Calculated properties

crystal, symmetry, system, theory, result, experimental value
PbCs4Cl6, R-3c, -, PBE, mass per unit volume 3.582 g/cm^3; mean NN distance 3.163 angstrom; a-axis length 13.48 angstrom; lattice constant c 16.82 angstrom; average first-shell bond length around the Cl site 2.924 angstrom, "a = 13.154, c = 16.599 Å (trigonal phase I, single crystal, 300 K, hexagonal setting, single-crystal X-ray diffraction)"
Al4GaInP6, C222, -0.75% uniaxial deformation along [010], WC, harmonic average of the effective mass of holes over crystal directions 0.302 m_e, -